Calculated properties

crystal  space group  case  method  remark  result  lab value
alpha-rhombohedral elemental boron  -  (10-10) plane strained biaxially by -2.4%  DFT (PBEsol)  -  average volume per atom 6.9 Å3/atom  unstrained B (R-3m): volume 7.32 Å³/atom (diffraction)
TiS (titanium monosulphide)  No. 187  -  DFT (LDA)  without LO-TO splitting  top zone-centre optical mode 397 cm^-1  -